First-principles data

Ba2YNbO6 (P4/mmm), P4/mmm order with 67% unlike pairs
functional: DFT-PBE
ρ: 5.906 g/cc
average nearest-neighbor distance: 2.232 angstrom
measured: Ba2YNbO6 (Fm-3m): density = 6.11 g/cm³

LiLaTi₂O₆ (Pmm2)
functional: DFT (LDA)
ρ: 4.929 g/cc
average nearest-neighbor distance: 1.959 angstrom
lattice parameter a: 3.838 angstrom
length of lattice vector b: 7.687 angstrom
length of lattice vector c: 3.855 angstrom
mean bond length between the Li site and its 12 nearest neighbours: 2.654 angstrom

WMoBi₂I₂ (P-6m2)
functional: rev-vdW-DF2
ρ: 10.36 g/cc
average nearest-neighbor distance: 2.856 angstrom
lattice parameter a: 3.414 angstrom
length of lattice vector c: 15.12 angstrom
mean bond length between the Bi site and its 3 nearest neighbours: 2.882 angstrom

HfZr₂WF₁₂ (R-3m)
functional: DFT (LDA)
ρ: 4.883 g/cc
average nearest-neighbor distance: 2.017 angstrom
lattice parameter a: 6.169 angstrom
length of lattice vector c: 23.92 angstrom
mean bond length between the F site and its 2 nearest neighbours: 2.042 angstrom

cubic LaAlO3 (Pm-3m), -2.25% biaxial strain in the (001) plane
functional: DFT-PBEsol
ρ: 6.814 g/cc
average nearest-neighbor distance: 2.011 angstrom
shortest center-to-vertex distance in the O coordination polyhedron: 1.843 angstrom
maximum first-shell bond length around oxygen: 1.918 angstrom
out-of-plane strain ε⊥ for the (001) orientation: 1.715 %
measured: unstrained LaAlO3 (perovskite, R-3c): density = 6.532 g/cm³ (from unit-cell volume)

titanium disulfide (P-3m1)
functional: PBE+D3(BJ)
ρ: 3.451 g/cc
average nearest-neighbor distance: 2.409 angstrom
lattice parameter a: 3.358 angstrom
length of lattice vector c: 5.519 angstrom
mean bond length between the Ti site and its 6 nearest neighbours: 2.409 angstrom
measured: density = 3.21 g/cm³ (polycrystal), a = 3.405 Å (CdI2 type)

ZrSi₇C₈ (Pm)
functional: DFT-r2SCAN
ρ: 3.607 g/cc
average nearest-neighbor distance: 1.897 angstrom
lattice parameter a: 5.433 angstrom
length of lattice vector b: 3.133 angstrom
length of lattice vector c: 10.38 angstrom
angle between the a and c axes of the conventional cell: 90.07 deg

1T-titanium diselenide, P = 2 GPa
functional: DFT-PBE
ρ: 5.346 g/cc
average nearest-neighbor distance: 2.551 angstrom
shortest interatomic distance involving Ti: 2.551 angstrom
measured: TiSe2 (hexagonal, P-3m1) at ambient pressure: density = 5.26 g/cm³

zinc arsenide (Ia-3), (001) biaxial strain, ε = +1%
functional: DFT-PBE
ρ: 5.370 g/cc
average nearest-neighbor distance: 2.489 angstrom
shortest center-to-vertex distance in the As coordination polyhedron: 2.476 angstrom
maximum first-shell bond length around arsenic: 2.589 angstrom
out-of-plane strain ε⊥ for the (001) orientation: -1.109 %
measured: unstrained Zn3As2 (tetragonal): density = 5.528 g/cm³

Sr₂LaNbO₆ (P4/mmm)
functional: DFT-PBE
ρ: 5.085 g/cc
average nearest-neighbor distance: 2.266 angstrom
lattice parameter a: 4.352 angstrom
length of lattice vector c: 8.675 angstrom
mean bond length between the La site and its 6 nearest neighbours: 2.265 angstrom

Hg₃SnSe₂Te₂ (Pmmm)
functional: DFT-r2SCAN
ρ: 8.774 g/cc
average nearest-neighbor distance: 2.956 angstrom
lattice parameter a: 4.208 angstrom
length of lattice vector b: 5.983 angstrom
length of lattice vector c: 8.522 angstrom
mean bond length between the Hg site and its 6 nearest neighbours: 3.014 angstrom

PbZnO2 (P4/nmm)
functional: rev-vdW-DF2
ρ: 6.972 g/cc
average nearest-neighbor distance: 2.180 angstrom
lattice parameter a: 4.013 angstrom
length of lattice vector c: 9.007 angstrom
mean bond length between the Pb site and its 4 nearest neighbours: 2.337 angstrom

YLuO₃ (R-3c)
functional: DFT-PBE
ρ: 7.384 g/cc
average nearest-neighbor distance: 2.172 angstrom
lattice parameter a: 5.825 angstrom
length of lattice vector c: 14.32 angstrom
mean bond length between the Y site and its 3 nearest neighbours: 2.167 angstrom

aluminum tantalate (P-4m2)
functional: DFT-PBE
ρ: 7.456 g/cc
average nearest-neighbor distance: 1.916 angstrom
lattice parameter a: 3.410 angstrom
length of lattice vector c: 5.209 angstrom
mean bond length between the Al site and its 4 nearest neighbours: 1.918 angstrom
measured: AlTaO4 (alumotantite, Pbcn): density = 7.47 g/cm³

Hf₂Nb₂N₃ (R3m)
functional: DFT-PBEsol
ρ: 11.22 g/cc
average nearest-neighbor distance: 2.200 angstrom
lattice parameter a: 3.106 angstrom
length of lattice vector c: 31.06 angstrom
mean bond length between the Nb site and its 6 nearest neighbours: 2.215 angstrom

GdPd₂P₂ (I4/mmm)
functional: DFT-PBE
ρ: 8.497 g/cc
average nearest-neighbor distance: 2.502 angstrom
lattice parameter a: 4.124 angstrom
length of lattice vector c: 9.929 angstrom
mean bond length between the Gd site and its 16 nearest neighbours: 3.173 angstrom
measured: a = 4.081, c = 9.858 Å (ThCr2Si2 type, X-ray powder diffraction)

Ta₂Si₃C₅ (R3m)
functional: DFT-PBEsol
ρ: 7.141 g/cc
average nearest-neighbor distance: 1.948 angstrom
lattice parameter a: 3.173 angstrom
length of lattice vector c: 40.49 angstrom
mean bond length between the Ta site and its 4 nearest neighbours: 2.059 angstrom

cubic perovskite BaRuO3 (Pm-3m)
functional: DFT-PBEsol
ρ: 7.567 g/cc
average nearest-neighbor distance: 2.153 angstrom
lattice parameter a: 3.976 angstrom
mean bond length between the Ru site and its 6 nearest neighbours: 1.988 angstrom
measured: a = 4.006 Å (powder X-ray diffraction)

NbReS₂Se₂ (P3m1)
functional: PBE+D3(BJ)
ρ: 7.337 g/cc
average nearest-neighbor distance: 2.465 angstrom
lattice parameter a: 3.316 angstrom
length of lattice vector c: 11.91 angstrom
mean bond length between the Nb site and its 6 nearest neighbours: 2.517 angstrom

Mg₆S₃SeTe₂ (Pmm2)
functional: DFT-PBEsol
ρ: 3.026 g/cc
average nearest-neighbor distance: 2.538 angstrom
lattice parameter a: 4.246 angstrom
length of lattice vector b: 4.248 angstrom
length of lattice vector c: 17.53 angstrom
mean bond length between the Mg site and its 4 nearest neighbours: 2.583 angstrom

ThGd (Pm-3m)
functional: DFT-PBEsol
remark: not the ground state
ρ: 10.66 g/cc
average nearest-neighbor distance: 3.403 angstrom
lattice parameter a: 3.929 angstrom
mean bond length between the Gd site and its 8 nearest neighbours: 3.403 angstrom

Pt₂TiCu₉ (P4/mmm)
functional: DFT-PBEsol
ρ: 11.20 g/cc
average nearest-neighbor distance: 2.592 angstrom
lattice parameter a: 3.699 angstrom
length of lattice vector c: 10.94 angstrom
mean bond length between the Ti site and its 12 nearest neighbours: 2.600 angstrom

MnNiAgCd (P4mm)
functional: DFT-PBE
remark: doubtful
ρ: 8.707 g/cc
length of lattice vector c: 5.808 angstrom

CuSn₂ZnO₄ (P4/nmm)
functional: PBE+D3(BJ)
ρ: 6.126 g/cc
average nearest-neighbor distance: 2.049 angstrom
lattice parameter a: 3.848 angstrom
length of lattice vector c: 15.76 angstrom
mean bond length between the Cu site and its 4 nearest neighbours: 1.960 angstrom

ZnC6 (P6/mmm)
functional: DFT-PBEsol
ρ: 2.151 g/cc
average nearest-neighbor distance: 1.740 angstrom
lattice parameter a: 4.259 angstrom
length of lattice vector c: 6.756 angstrom
mean bond length between the Zn site and its 12 nearest neighbours: 3.664 angstrom

SbGa₄As₅ (I-4)
functional: DFT-r2SCAN
ρ: 5.172 g/cc
average nearest-neighbor distance: 2.500 angstrom
lattice parameter a: 9.193 angstrom
length of lattice vector c: 5.891 angstrom
mean bond length between the Sb site and its 4 nearest neighbours: 2.805 angstrom

V2S5 (I4/mmm)
functional: DFT-PBEsol
ρ: 2.198 g/cc
average nearest-neighbor distance: 2.179 angstrom
lattice parameter a: 6.054 angstrom
length of lattice vector c: 10.81 angstrom
mean bond length between the S site and its 2 nearest neighbours: 2.198 angstrom
measured: V2S5 (phase not stated): density = 3 g/cm³ (288 to 298 K)

Pb₂CGe (Cm)
functional: DFT-PBE
ρ: 8.053 g/cc
average nearest-neighbor distance: 2.452 angstrom
lattice parameter a: 13.77 angstrom
length of lattice vector b: 4.079 angstrom
length of lattice vector c: 7.429 angstrom
angle between the a and c axes of the conventional cell: 99.30 deg

Mo₃NbN₄ (Cmmm)
functional: DFT-PBEsol
ρ: 9.069 g/cc
average nearest-neighbor distance: 2.129 angstrom
lattice parameter a: 5.623 angstrom
length of lattice vector b: 8.525 angstrom
length of lattice vector c: 3.337 angstrom
mean bond length between the Mo site and its 6 nearest neighbours: 2.160 angstrom

Ba2ScTaO6 (P4/mmm)
functional: DFT-PBE
ρ: 6.916 g/cc
average nearest-neighbor distance: 2.185 angstrom
lattice parameter a: 4.131 angstrom
length of lattice vector c: 8.394 angstrom
mean bond length between the Sc site and its 6 nearest neighbours: 2.122 angstrom

SiGeO₄ (P1), P1 configuration, 50% heteroatomic pairs
functional: DFT-PBEsol
ρ: 2.896 g/cc
average nearest-neighbor distance: 1.664 angstrom
lattice parameter a: 5.136 angstrom
length of lattice vector b: 8.734 angstrom
length of lattice vector c: 9.676 angstrom

HfMoS₄ (C2/m)
functional: rev-vdW-DF2
ρ: 5.750 g/cc
average nearest-neighbor distance: 2.461 angstrom
lattice parameter a: 12.98 angstrom
length of lattice vector b: 3.390 angstrom
length of lattice vector c: 5.903 angstrom
angle between the a and c axes of the conventional cell: 116.4 deg